Simulation summary

When InGa2P3 in P3m1 (-3% uniaxial strain along [0001]) is calculated with revPBE+D3(BJ)+SOC, the theoretical band gap E<sub>g</sub> is 1.02 eV.
When Y<sub>3</sub>In<sub>2</sub>Al<sub>2</sub>GaN<sub>8</sub> in Cm (under uniaxial strain of +2.4% in the [100] direction) is calculated with PBE0+D3(BJ), the theoretical band gap E<sub>g</sub> is 2.91 eV.
When ordered Si<sub>0.5</sub>Ge<sub>0.5</sub>O<sub>2</sub> in F-43m is calculated with GW (G0W0@PBE), the theoretical band gap E<sub>g</sub> is 7.84 eV.
We ran WC on MnVP<sub>2</sub> in P-3m1 and found that its theoretical band gap E<sub>g</sub> is 0.00 eV.
When Hf3TiO8 in Pmm2 is calculated with BLYP, the theoretical band gap E<sub>g</sub> is 2.71 eV.
When InGaBi2 in R-3m is calculated with RPBE, the theoretical band gap E<sub>g</sub> is 0.00 eV.
We ran SCAN on calcium titanate in P4mm and found that its theoretical band gap E<sub>g</sub> is 2.53 eV. Experiment gives CaTiO3 (Pnma) a band gap of 3.2 eV (powder, 295 K, UV-vis absorption).
We ran GW (G0W0@PBE) on SnGeSi<sub>2</sub>O<sub>8</sub> in Cmm2 and found that its theoretical band gap E<sub>g</sub> is 4.70 eV.